Computed values

r2SCAN+D4 run on La(OH)3·H2O in P1 finished: volume per atom = 9.5 Å³/atom
DFT (r2SCAN) run on CsFeF3 in C2/c finished: volume per atom = 18.0 Å³/atom; vs lab value: CsFeF3 (P63/mmc): volume 16.31 Å³/atom (diffraction)
DFT-PBE run on cubic AlCuLi2 in F-43m, No. 216 finished: density ρ = 3.13 g/cm³, ΔE vs. competing phases = -17 meV/atom, cohesion energy = 2.74 eV per atom, D(EF) = 0.33 per eV per atom
DFT-PBE run on rhombohedral AgBrCr2Se3 in R-3m, No. 166 finished: site magnetic moment (max.) = 2.90 Bohr magnetons, saturation magnetic polarisation Js = 0.44 T, absolute spin polarisation at the Fermi level = 98 %, energy by which FM order is favored over the best competing order = 22 meV per magnetic atom